Simulation summary

MgLa4Al [P4/mmm] by DFT-r2SCAN -> density 5.285 g cm⁻³, average nearest-neighbor distance 3.354 Å, cell length a 4.013 Å, cell length c 11.84 Å, average nearest-neighbor distance at the 8-coordinate Al site 3.285 Å
WNbCSn [P-6m2] by DFT-r2SCAN -> density 11.03 g cm⁻³, average nearest-neighbor distance 2.352 Å, cell length a 3.231 Å, cell length c 13.57 Å, average nearest-neighbor distance at the 3-coordinate W site 2.118 Å
ordered AlAs0.6Sb0.4 [Imm2] by DFT-r2SCAN -> density 3.952 g cm⁻³, average nearest-neighbor distance 2.499 Å, cell length a 4.156 Å, cell length c 5.855 Å, average nearest-neighbor distance at the 4-coordinate Al site 2.547 Å
MgH4O2Cl2 [C2/m] by DFT-r2SCAN -> density 1.921 g cm⁻³, average nearest-neighbor distance 1.369 Å, unit-cell parameter b 8.532 Å, cell length c 3.658 Å, cell angle beta (conventional cell) 99.80 degrees, average nearest-neighbor distance at the 2-coordinate Cl site 2.231 Å; vs experimental value: a = 7.389, b = 8.55, c = 3.649 Å (powder, on the paper's own axes)
CdZnPb2Sb4 [I-4] by DFT-r2SCAN -> density 6.441 g cm⁻³, average nearest-neighbor distance 2.743 Å, cell length a 6.507 Å, cell length c 13.14 Å, average nearest-neighbor distance at the 4-coordinate Pb site 2.927 Å
MgZrF6 (magnesium fluorozirconate) [Fm-3m] by DFT-r2SCAN -> density 3.000 g cm⁻³, average nearest-neighbor distance 1.982 Å, cell length a 7.980 Å, average nearest-neighbor distance at the 6-coordinate Zr site 2.012 Å
GaNiLa2 [P4/mmm] by DFT-r2SCAN -> density 6.898 g cm⁻³, average nearest-neighbor distance 3.125 Å, cell length a 3.629 Å, cell length c 7.427 Å, average nearest-neighbor distance at the 14-coordinate La site 3.378 Å
WS3 (tungsten(VI) sulfide) [Pmma] by DFT-r2SCAN -> density 3.890 g cm⁻³, average nearest-neighbor distance 2.219 Å, cell length a 9.108 Å, unit-cell parameter b 4.304 Å, cell length c 6.098 Å, mean first-shell distance at the S site 2.274 Å
GaGeIO6 [P312] by DFT-r2SCAN -> density 5.454 g cm⁻³, average nearest-neighbor distance 1.954 Å, cell length a 5.110 Å, cell length c 4.917 Å, average nearest-neighbor distance at the 6-coordinate Ge site 2.346 Å
AgSr2As [Fm-3m] by DFT-r2SCAN -> density 5.286 g cm⁻³, average nearest-neighbor distance 3.318 Å, cell length a 7.663 Å, average nearest-neighbor distance at the 8-coordinate Sr site 3.318 Å
YHf2N3 [I4/mmm] by DFT-r2SCAN -> density 10.84 g cm⁻³, average nearest-neighbor distance 2.252 Å, cell length a 3.284 Å, average nearest-neighbor distance at the 6-coordinate Hf site 2.304 Å
ScTaO4 (scandium orthotantalate) [C2/c] by DFT-r2SCAN -> density 7.294 g cm⁻³, average nearest-neighbor distance 1.938 Å, cell length a 6.764 Å, unit-cell parameter b 10.61 Å, cell length c 4.931 Å, cell angle beta (conventional cell) 131.7 degrees
Tl3SeCl [C2/m] by r2SCAN+rVV10 -> density 7.713 g cm⁻³, average nearest-neighbor distance 3.027 Å, cell length a 12.17 Å, unit-cell parameter b 4.182 Å, cell length c 12.48 Å, cell angle beta (conventional cell) 99.53 degrees
Ca2AuPd [P4/mmm] by DFT-r2SCAN -> density 7.031 g cm⁻³, average nearest-neighbor distance 3.087 Å, cell length a 5.022 Å, cell length c 3.592 Å, average nearest-neighbor distance at the 8-coordinate Pd site 3.087 Å
In8AuCu3 [Pm-3m] by DFT-r2SCAN -> density 8.380 g cm⁻³, average nearest-neighbor distance 2.744 Å, cell length a 6.373 Å, Au–neighbour distance averaged over the 8 closest atoms 2.833 Å, Cu–neighbour distance averaged over the 8 closest atoms 2.736 Å
FeNbO4 [Pnc2] by DFT-HSE06 (remark: not the ground state) -> density 5.414 g cm⁻³, average nearest-neighbor distance 1.915 Å, cell length a 4.967 Å, unit-cell parameter b 4.672 Å, cell length c 5.624 Å, average nearest-neighbor distance at the 6-coordinate Fe site 2.032 Å
LaKSe2 [P6_3/mmc] by DFT-r2SCAN -> density 4.278 g cm⁻³, average nearest-neighbor distance 3.119 Å, cell length a 4.425 Å, cell length c 15.38 Å, average nearest-neighbor distance at the 3-coordinate Se site 3.032 Å
Ti6RuTe2 [P-62m] by DFT-r2SCAN -> density 6.667 g cm⁻³, average nearest-neighbor distance 2.680 Å, cell length a 7.346 Å, cell length c 3.429 Å, average nearest-neighbor distance at the 6-coordinate Ru site 2.506 Å
ZnPbSe2 [P6_3mc] by DFT-r2SCAN -> density 5.980 g cm⁻³, average nearest-neighbor distance 2.578 Å, cell length a 4.074 Å, cell length c 16.64 Å, average nearest-neighbor distance at the 4-coordinate Pb site 2.992 Å
K4NaNBr2 [R-3m] by DFT-r2SCAN -> density 2.373 g cm⁻³, average nearest-neighbor distance 2.952 Å, cell length a 4.914 Å, cell length c 35.46 Å, mean first-shell distance at the K site 2.976 Å
chalcopyrite Ga0.5Al0.5P by DFT-r2SCAN -> density 3.226 g cm⁻³, average nearest-neighbor distance 2.366 Å, cell length a 5.466 Å, cell length c 10.94 Å, Ga–neighbour distance averaged over the 4 closest atoms 2.366 Å
CaTiO3 [R-3] by DFT-r2SCAN -> density 3.732 g cm⁻³, average nearest-neighbor distance 1.960 Å, cell length a 5.285 Å, cell length c 15.01 Å, average nearest-neighbor distance at the 6-coordinate Ti site 1.990 Å; vs experimental value: CaTiO3 (perovskite, Pnma): density = 3.98 g/cm³
OsK2O2BrCl3 [Fmm2] by DFT-HSE06 -> density 3.458 g cm⁻³, average nearest-neighbor distance 2.396 Å, cell length a 8.927 Å, unit-cell parameter b 10.38 Å, cell length c 10.09 Å, average Cl nearest-neighbor distance 2.390 Å
In4Ga2N3As3 [Pmm2] by DFT-r2SCAN -> density 6.108 g cm⁻³, average nearest-neighbor distance 2.262 Å, cell length c 16.01 Å, mean first-shell distance at the In site 2.219 Å
BaO4IBr [Aea2] by DFT-r2SCAN -> density 4.732 g cm⁻³, average nearest-neighbor distance 1.935 Å, cell length a 6.263 Å, unit-cell parameter b 6.474 Å, cell length c 14.13 Å, Br–neighbour distance averaged over the 2 closest atoms 1.729 Å
rock-salt lead monoselenide [Fm-3m], (110) biaxial strain, ε = -1% by r2SCAN+rVV10 -> density 8.314 g cm⁻³, average nearest-neighbor distance 3.039 Å, shortest Pb–neighbor distance in the first coordination shell 3.039 Å, maximum distance from Pb to its first-shell neighbors 3.067 Å, ε⊥ (normal to the (110) plane) 0.759 %; vs experimental value: unstrained PbSe (clausthalite, cubic, Fm-3m): density = 8.1 g/cm³ (single crystal)
TaTi3Co2 [Fmm2] by DFT-r2SCAN -> density 8.277 g cm⁻³, average nearest-neighbor distance 2.527 Å, Ta–neighbour distance averaged over the 15 closest atoms 2.941 Å, Ti–neighbour distance averaged over the 15 closest atoms 2.939 Å
BiLiKCs [R3m] by DFT-HSE06 -> density 3.641 g cm⁻³, average nearest-neighbor distance 3.401 Å, cell length a 5.355 Å, average nearest-neighbor distance at the 3-coordinate Bi site 3.092 Å
HgZn3STe3 [R3m] by DFT-r2SCAN -> density 6.049 g cm⁻³, average nearest-neighbor distance 2.560 Å, cell length a 4.278 Å, cell length c 42.18 Å, average nearest-neighbor distance at the 4-coordinate Zn site 2.584 Å
ordered Na0.75Li1.25S [Pm] by DFT-HSE06 -> density 1.797 g cm⁻³, average nearest-neighbor distance 2.486 Å, cell length a 6.581 Å, unit-cell parameter b 4.031 Å, cell length c 8.081 Å, cell angle beta (conventional cell) 91.06 degrees
Ni4SrBa3Si4 [I4mm] by DFT-r2SCAN -> density 4.457 g cm⁻³, average nearest-neighbor distance 2.623 Å, cell length a 5.714 Å, cell length c 19.33 Å, Ba–neighbour distance averaged over the 13 closest atoms 3.637 Å, Sr–neighbour distance averaged over the 13 closest atoms 3.535 Å
Ru2NbCN2 [Amm2] by DFT-r2SCAN -> density 9.099 g cm⁻³, average nearest-neighbor distance 2.156 Å, cell length a 2.830 Å, unit-cell parameter b 2.895 Å, cell length c 14.93 Å, average nearest-neighbor distance at the 6-coordinate Ru site 2.200 Å